DFT results

Crystal  Space group  System  Method  Remark  Result  measured
tetragonal Pt₄Pd₆LiCu  I4/mmm  -  r2SCAN  without LO-TO splitting  maximum zone-center phonon frequency (no LO-TO splitting) 409 cm-1  -
orthorhombic ZrZn₅  Cmmm  -  PET-MAD-S 1.6 (machine-learned potential)  -  compression modulus 89 GPa  -
RuAl3  Pmmn  -  PBEsol  -  average volume per atom 15.1 Å³/atom  -
hexagonal TaNi₅  P-62m  -4.5% uniaxial deformation along [0001]  HSE06  -  average volume per atom 11.3 Å³/atom  -
Rb2AuCuSe2  C2/m  on the lattice of Rb2AuCuTe2  HSE06  -  average nearest-neighbor distance 2.823 Å; avg. NN distance at the Se site (2 neighbors) 2.381 Å  -
orthorhombic AlBN₂  Pmn2₁  at a pressure of 4 GPa  PET-OMat-S (machine-learned potential)  -  average κ_L at 300 K 66.18 W m⁻¹ K⁻¹; mean phonon thermal conductivity κ_ph at 300 K, excluding phonon-isotope scattering 67.59 W m⁻¹ K⁻¹  -
rhombohedral HfInSe₂  R-3m  -  r²SCAN+SOC  doubtful: it includes the strain energy of another functional's geometry  heat of formation -1.08 eV/atom  -
cubic LiTaIrAl  F-43m  at a pressure of 12 GPa  PBEsol+D3(BJ)-ATM  -  average volume per atom 13.2 Å³/atom  -
alpha-SnSe  Pnma  +1.6% uniaxial strain along [100]  LDA  -  average volume per atom 25.9 Å³/atom  unstrained SnSe (Fm-3m): volume 27.27 Å³/atom (diffraction)
monoclinic LiCu₂VSe₂S₂  P2  -  HLE16  doubtful  relative permittivity ε_r (electronic contribution, averaged over directions) 4.570; direction-averaged n(0) 2.138  -
BiSbOS2  P4/nmm  +1.5% biaxial strain in the (001) plane  LDA  -  average volume per atom 20.4 Å³/atom  -
orthorhombic Cd₂Mg₂S₃Se  Pmm2  -  PBEsol  -  heat of formation -0.99 eV/atom  -
ScTiB4  P6/mmm  -  HSE06  -  density of electronic states g(E) within roughly 0.2 eV on either side of the Fermi level 0.203 states/eV per atom  -
rhombohedral ordered Mg₀.₅Zn₀.₅Se  R-3m  -  SG4  doubtful  directionally averaged hole effective mass (harmonic mean) 0.519 mₑ  -
tetragonal AgAlSiS₄  I-4  -  PBEsol  -  min. optical phonon freq. at Γ (imag. as negative) 64.84 cm-1; relative permittivity ε_r (electronic contribution, averaged over directions) 5.731; direction-averaged n(0) 2.394; extraordinary minus ordinary refractive index -0.002  -
CrZrWN3  P3m1  -  optB88-vdW  -  heat of formation -0.84 eV/atom  -
tetragonal BaLa₂Hg₃  P4/mmm  -  HSEsol  -  min. optical phonon freq. at Γ (imag. as negative) 40.36 cm-1  -
Ge3P4  P-43m  -  r2SCAN  -  compression modulus 63 GPa  -
orthorhombic zinc germanium nitride  Pna2₁  -2% uniaxial deformation along [100]  HSE06  -  calculated smallest valence-to-conduction band gap at the same k-point 3.231 eV  unstrained ZnGeN2 (beta-NaFeO2-type orthorhombic, Pna21): band gap 3.4 eV (powder, UV-vis diffuse reflectance)
AgCd2AlS4  I-42m  on the lattice of AgHg2AlS4  HSE06  -  calculated smallest valence-to-conduction band gap at the same k-point 2.493 eV  -
quaternary Heusler MnCoNiSn  F-43m  +1% biaxial strain in the (001) plane, other dimensions held  HISS  -  density of electronic states g(E) within roughly 0.2 eV on either side of the Fermi level 0.178 states/eV per atom; DOS spin polarization near E_F 29.82 %; maximum atom-resolved spin moment 4.287 μB; E_strain 2.399 meV per atom; average in-plane stress (tensile positive) 2.458 GPa  -
monoclinic BaSrPb₄Te₆  C2/m  -3.6% uniaxial deformation along [010]  HISS+SOC  doubtful: the step to a band edge, which was taken from another method's bands, may not hold here  calculated smallest valence-to-conduction band gap at the same k-point 1.167 eV  -
rhombohedral CsKSe  R-3m  -  LDA  -  average volume per atom 40.1 Å³/atom  -
rhombohedral Pb₄Cd₂SnTe₇  R3m  -  HISS  -  calculated smallest valence-to-conduction band gap at the same k-point 1.045 eV  -